Simulation summary

Within r²SCAN+D3(BJ), monoclinic SnGeSe2S2 (P2/m, #10) (remark: doubtful: it includes the strain energy of another functional's geometry) is found to have an E_f of -0.37 eV per atom.
trigonal Al2NP (P3m1, #156) was studied in MACE-MPA-0 (machine-learned potential), where its incompressibility equals 118 GPa.
A sheet of 3R-MoS2 (R3m) (2 layers) was studied in PBE+D3(BJ), where its cleavage energy E_cl equals 0.55 J/m^2.
Within SevenNet-0+D3(BJ) (machine-learned potential), C_N (site 3 of 3) in rhombohedral Sc4AlN5 (R-3m, #166) (1 out of 20) is found to have a substitutional energy of 3.84 eV.
Within PET-OMat-S+D3(BJ) (machine-learned potential), hexagonal TiSiC2 (P6_3mc, #186) is found to have a lowest optical phonon frequency at Γ (imaginary shown as negative) of 96.58 cm⁻¹.
Within PBEsol, monoclinic In4Ga2PAs5 (Cm, #8) is found to have a lattice parameter a of 18.29 Å, a unit cell dimension b of 4.177 Å, a cell length c of 8.335 Å, a ρ of 5.380 g/cm3, a mean NN distance of 2.525 Å and an interaxial angle β in the conventional cell of 103.2 deg.
Within rev-vdW-DF2, orthorhombic WMoTe4 (Pmma, #51) (remark: doubtful) is found to have a hole eff. mass (directional harmonic avg.) of 1.552 m₀.
a monoclinic NiCu(100) slab (C2/m, #12) (t_film = 8.1 Å) was studied in vdW-DF-C09, where its net spin moment equals 0.15 μB/atom.
Within PBE, ScTaO4 (I-4m2) (remark: doubtful) is found to have a hole eff. mass (directional harmonic avg.) of 1.787 m₀.
Within r2SCAN, α-PbF2 (Pnma) is found to have a lattice parameter a of 6.408 Å, a unit cell dimension b of 3.879 Å, a cell length c of 7.665 Å, a ρ of 8.548 g/cm3, a mean NN distance of 2.441 Å and a minimum nearest-neighbour distance of 2.436 Å. As measured, PbF2 (Pnma) has a = 6.44, b = 3.899, c = 7.651 Å (diffraction, on the paper's own axes) and a density of 8240 kg/m³ (orthorhombic, 298 K).
Within LDA, trigonal Ti3CN2 (P-3m1, #164) is found to have a density of electronic states g(E) within roughly 0.4 eV on either side of the Fermi level of 0.354 states/eV per atom.
an orthorhombic VCoSi(100) slab (Pnma, #62) (t_film = 5.9 Å) was studied in PET-OMat-S (machine-learned potential), where its γ_surf equals 3.03 J/m^2.
In6Te2Se3S (Cm) was studied in PET-OMAD-S+D3(BJ) (machine-learned potential), where its cell volume per atom equals 28.9 Å3/atom.
Within PBE+D3, Ge_Sn^{0} (site 2 of 2) in orthorhombic Sn3GeO8 (Immm, #71) (24-atom cell, chemical potentials of the pure elements) is found to have a defect formation enthalpy ΔH_f of 0.58 eV.
Within MACE-MPA-0 (machine-learned potential), the (11-20) surface of CdSnTe3 (R3m) (6.6 Å film) is found to have a γ_surf of 0.19 J/m^2.
Within PBE+D3(BJ), a tetragonal Ga2AlP3(100) slab (I-4m2, #119) (t_film = 7.7 Å) is found to have a calculated direct band gap of 1.824 eV.
Within PBE0, tetragonal CdZnIn4O8 (I-4m2, #119) is found to have a calculated widest gap in the density of states around E_F of 3.405 eV and a calculated occupied-unoccupied gap of 3.405 eV.
Vac_Ti^{0} (site 1 of 2) in trigonal TaTi3Se8 (P-3m1, #164) (36-site supercell) was studied in PBE+D3(BJ), where its density of electronic states g(E) within roughly 0.4 eV on either side of the Fermi level equals 0.498 states/eV per atom.
Sn_Ga in trigonal CaGaGeH (P3m1, #156) (1 out of 9) was studied in PBE, where its lattice parameter a equals 4.202 Å, its cell length c equals 4.828 Å, its d_avg (doped site to nearest atom) equals 1.970 Å and its lattice volume change on a per-atom basis equals 2.075 %.
a L12 MnNi3(111) slab (t_film = 4.0 Å) was studied in PBEsol, where its net spin moment equals 1.38 μB/atom.
an orthorhombic Na2LiN3O6(010) slab (Imm2, #44) (t_film = 10.3 Å) was studied in revPBE, where its IP equals 4.93 eV.
A nanosheet of InSbSeSTe was studied in HSEsol (remark: doubtful), where its IP equals 6.18 eV.
Within PBE, a neutral Au vacancy in Au (Fm-3m) (27-atom cell, from the pure elements) (remark: doubtful: it includes the strain energy of another functional's geometry) is found to have a defect formation enthalpy ΔH_f of 0.36 eV. Experimentally, Au (fcc, Fm-3m) has a vacancy formation energy of 0.94 eV (monovacancy, quenching).
trigonal In2GaSb3 (P3m1, #156) was studied in LDA (remark: doubtful), where its density of electronic states g(E) within roughly 0.2 eV on either side of the Fermi level equals 0.031 states/eV per atom.
Within PBEsol, Vac_W^{0} (next to 6 Mo and 2 W) in orthorhombic W3Mo5 (Pmmm, #47) (32-site supercell) is found to have a density of electronic states g(E) within roughly 0.4 eV on either side of the Fermi level of 0.589 states/eV per atom.
Zn_Ge in monoclinic W2GeSi3 (P2/m, #10) (1 out of 4) was studied in PBEsol, where its substitutional energy equals 0.37 eV.
Vac_Hf^{0} (site 2 of 2) in tetragonal Hf3ZrO8 (I-42m, #121) (24-atom cell, chemical potentials of the pure elements) was studied in WC (remark: doubtful: it includes the strain energy of another functional's geometry), where its defect formation enthalpy ΔH_f equals 17.09 eV.
Within PBEsol, Mn substituting for Sb in Ga3SbS4 (I4/mmm) (1 in 4) is found to have a lattice parameter a of 5.310 Å, a cell length c of 10.60 Å, an average distance from the impurity site to the 6 nearest atoms of 2.501 Å and a lattice volume change on a per-atom basis of -3.175 %.
a tetragonal Co3Ni(110) slab (P4/mmm, #123) (t_film = 5.2 Å) was studied in vdW-DF-cx, where its vacuum work function equals 4.48 eV.
Within LDA, O_N (site 3 of 4) in monoclinic GeSi2N4 (P2_1/m, #11) (1 out of 16) (remark: doubtful: it includes the strain energy of another functional's geometry) is found to have a substitutional energy of -0.26 eV.
an orthorhombic TiW2(010) slab (Cmmm, #65) (t_film = 13.5 Å) was studied in PET-OMAD-S (machine-learned potential), where its γ_surf equals 2.75 J/m^2.
Within PBEsol, Vac_Si^{0} in monoclinic Ti2SiGe (P2/m, #10) (24-site supercell) is found to have a density of electronic states g(E) within roughly 0.4 eV on either side of the Fermi level of 0.749 states/eV per atom.